{"formula": "monoclinic C2H8FN4O4P", "sg": "Cc", "case": "-0.8% uniaxial strain along [001]", "experimental value": "C2H8FN4O4P (Cc): a = 6.657, b = 6.995, c = 16.288 Å (single crystal, 119.8 K, single-crystal X-ray diffraction, on the paper's own axes)", "xc": "HSE06+D3", "a-axis length [Å]": 6.560, "unit cell dimension b [Å]": 6.983, "cell parameter along the c axis [Å]": 16.18, "mass per unit volume [g/cm3]": 1.825, "mean nearest-neighbour (NN) spacing [Å]": 1.151, "min. P–1NN distance [Å]": 1.482}
{"formula": "thortveitite (Sc2Si2O7)", "sg": "C2/m", "case": "at 3 GPa", "experimental value": "Sc2Si2O7 (C2/m): a = 6.505, b = 8.501, c = 4.68 Å (295 K, powder X-ray diffraction, on the paper's own axes); Sc2Si2O7 (thortveitite, C2/m) at ambient pressure: density = 3.3 g/cm³", "xc": "HSE06 hybrid DFT", "a-axis length [Å]": 6.464, "unit cell dimension b [Å]": 8.449, "cell parameter along the c axis [Å]": 4.663, "mass per unit volume [g/cm3]": 3.449, "mean nearest-neighbour (NN) spacing [Å]": 1.701, "⟨d⟩ from the Sc site to its 6 NNs [Å]": 2.110}
{"formula": "triclinic Cr5Sr3Ba3O15", "sg": "P1", "xc": "PBE+U", "a-axis length [Å]": 7.258, "unit cell dimension b [Å]": 7.260, "cell parameter along the c axis [Å]": 7.260}
{"formula": "monoclinic BiAg5O5", "sg": "C2/m", "case": "+1.6% biaxial strain in the (001) plane", "xc": "r2SCAN meta-GGA", "a-axis length [Å]": 11.62, "unit cell dimension b [Å]": 4.474, "cell parameter along the c axis [Å]": 7.072, "mass per unit volume [g/cm3]": 8.462, "mean nearest-neighbour (NN) spacing [Å]": 2.197, "min. O–1NN distance [Å]": 2.108}